Within r2SCAN+D3(BJ), rhombohedral ordered In0.5Ga0.5Se (R3m, rhombohedral) (remark: without LO-TO splitting) is found to have a highest-frequency Γ mode without LO–TO splitting of 297 cm^-1.

tetragonal Pt4Sc2Mg2B (I4/mmm, tetragonal) was studied in DFT-PBEsol (remark: without LO-TO splitting), where its highest-frequency Γ mode without LO–TO splitting equals 595 cm^-1.

Within DFT-r2SCAN, tetragonal Pd4Se (P-421c, tetragonal) (+3.6% uniaxial strain along [001]) (remark: without LO-TO splitting) is found to have a highest-frequency Γ mode without LO–TO splitting of 220 cm^-1.

Within MACE-MPA-0 (machine-learned potential), orthorhombic TaRb2Cl3F (Immm, orthorhombic) (remark: doubtful: it relaxed to a cell whose proportions differ from the given one's by over 8%; without LO-TO splitting) is found to have a highest-frequency Γ mode without LO–TO splitting of 326 cm^-1.

BaScGeF (P4/nmm) was studied in DFT-r2SCAN (remark: without LO-TO splitting), where its highest-frequency Γ mode without LO–TO splitting equals 253 cm^-1.

triclinic Au2SrSiSSe3 (P1, triclinic) (on the lattice of SrAg2SiSSe3) was studied in DFT-PBEsol (remark: without LO-TO splitting), where its highest-frequency Γ mode without LO–TO splitting equals 473 cm^-1.

When GaCuO2 (R-3m) is measured, the highest zone-centre phonon is 729 cm⁻¹ (rhombohedral delafossite, Raman spectroscopy). Within DFT-r2SCAN, α-GaCuO2 (remark: without LO-TO splitting) is found to have a highest-frequency Γ mode without LO–TO splitting of 726 cm^-1.

In the lab, AlSb (F-43m) shows a highest zone-centre phonon of 319 cm⁻¹ (infrared reststrahlen reflectivity). Within HSEsol, AlSb (P63/mmc) (remark: without LO-TO splitting) is found to have a highest-frequency Γ mode without LO–TO splitting of 302 cm^-1.

Within DFT-r2SCAN, monoclinic Cd4Mg2TeSSe4 (C2/m, monoclinic) (-1.5% biaxial strain in the (001) plane) (remark: without LO-TO splitting) is found to have a highest-frequency Γ mode without LO–TO splitting of 236 cm^-1.

Within PET-OMat-S+D3(BJ) (machine-learned potential), trigonal Ga4In2As3Sb3 (P3m1, trigonal) (remark: without LO-TO splitting) is found to have a highest-frequency Γ mode without LO–TO splitting of 253 cm^-1.

YLuNbAsO8 (I-4m2) was studied in PET-OMAD-S (machine-learned potential) (remark: without LO-TO splitting), where its highest-frequency Γ mode without LO–TO splitting equals 886 cm^-1.

trigonal GaIn5P5As (P3m1, trigonal) (+1% biaxial strain in the (11-20) plane) was studied in GFN1-xTB (tight binding) (remark: without LO-TO splitting), where its highest-frequency Γ mode without LO–TO splitting equals 354 cm^-1.

Within SevenNet-l3i5+D3(BJ) (machine-learned potential), monoclinic RbCsP2F8 (C2, monoclinic) (remark: without LO-TO splitting) is found to have a highest-frequency Γ mode without LO–TO splitting of 810 cm^-1.

monoclinic FeMn2CrSc2 (C2/m, monoclinic) was studied in MACE-MPA-0 (machine-learned potential) (remark: without LO-TO splitting), where its highest-frequency Γ mode without LO–TO splitting equals 300 cm^-1.

Experimentally, SnBaO3 (cubic perovskite, Pm-3m) has a highest zone-centre phonon of 723 cm⁻¹ (single crystal, LO3 mode, flux-grown, far-IR spectroscopy). Within r2SCAN+rVV10, monoclinic SnBaO3 (C2/m, monoclinic) (on the lattice of PbSnO3) (remark: without LO-TO splitting) is found to have a highest-frequency Γ mode without LO–TO splitting of 688 cm^-1.

orthorhombic Mo2HfSi6 (C222, orthorhombic) was studied in PET-OMat-S (machine-learned potential) (remark: without LO-TO splitting), where its highest-frequency Γ mode without LO–TO splitting equals 410 cm^-1.

PSF3 (Pmn21) (at 1 GPa) was studied in HSE06+D3 (remark: without LO-TO splitting), where its highest-frequency Γ mode without LO–TO splitting equals 962 cm^-1.

Within MACE-MPA-0 (machine-learned potential), tetragonal ordered Mg0.5Zn0.5Lu (P4/mmm, tetragonal) (on the lattice of MgLa2Zn) (remark: without LO-TO splitting) is found to have a highest-frequency Γ mode without LO–TO splitting of 140 cm^-1.

Within HSE06+D3(BJ), trigonal Sn2TiS6 (P-31m, trigonal) (remark: without LO-TO splitting) is found to have a highest-frequency Γ mode without LO–TO splitting of 369 cm^-1.

Measurements on unstrained TiNiO3 (R-3) find a highest zone-centre phonon of 705 cm⁻¹ (powder, Raman spectroscopy). Within rigid-ion Morse (force field), ilmenite TiNiO3 (+3% uniaxial strain along [1-100]) (remark: not the ground state; without LO-TO splitting) is found to have a highest-frequency Γ mode without LO–TO splitting of 795 cm^-1.

When unstrained BN (zinc blende (cubic), F-43m) is measured, the highest zone-centre phonon is 1056 cm⁻¹ (Raman scattering). c-BN (+3.6% uniaxial strain along [001]) was studied in PBEsol+D3 (remark: without LO-TO splitting), where its highest-frequency Γ mode without LO–TO splitting equals 1066 cm^-1.

Cu3Au-type Cu3Pt (-1.2% biaxial strain in the (001) plane) was studied in DFT-PBEsol (remark: without LO-TO splitting), where its highest-frequency Γ mode without LO–TO splitting equals 247 cm^-1.

Mg4NiCu (I422) was studied in DFT-HSE06 (remark: without LO-TO splitting), where its highest-frequency Γ mode without LO–TO splitting equals 276 cm^-1.

Within DFT-PBEsol, trigonal GaSrSb (P3m1, trigonal) (remark: without LO-TO splitting) is found to have a highest-frequency Γ mode without LO–TO splitting of 174 cm^-1.

BiScO2S (P4mm) was studied in r2SCAN+D3(BJ) (remark: without LO-TO splitting), where its highest-frequency Γ mode without LO–TO splitting equals 546 cm^-1.

rhombohedral YCsSe2 (R-3m, rhombohedral) was studied in DFT-PBEsol (remark: without LO-TO splitting), where its highest-frequency Γ mode without LO–TO splitting equals 203 cm^-1.

monoclinic AlWO4 (C2/m, monoclinic) (-2% biaxial strain in the (001) plane) was studied in DFT-PBEsol (remark: without LO-TO splitting), where its highest-frequency Γ mode without LO–TO splitting equals 890 cm^-1.

tetragonal Al7Ba2Ge (P-4m2, tetragonal) was studied in PET-OMat-S (machine-learned potential) (remark: without LO-TO splitting), where its highest-frequency Γ mode without LO–TO splitting equals 329 cm^-1.

rhombohedral Al5N3P2 (R3m, rhombohedral) was studied in DFT-PBEsol (remark: without LO-TO splitting), where its highest-frequency Γ mode without LO–TO splitting equals 710 cm^-1.

rhombohedral GaRe2C (R3m, rhombohedral) was studied in DFT-PBEsol (remark: without LO-TO splitting), where its highest-frequency Γ mode without LO–TO splitting equals 689 cm^-1.

Within DFT-PBEsol, rhombohedral AlCdPSe (R3m, rhombohedral) (remark: without LO-TO splitting) is found to have a highest-frequency Γ mode without LO–TO splitting of 404 cm^-1.

hexagonal LaCsTe2 (P63/mmc, hexagonal) was studied in DFT-PBEsol (remark: without LO-TO splitting), where its highest-frequency Γ mode without LO–TO splitting equals 153 cm^-1.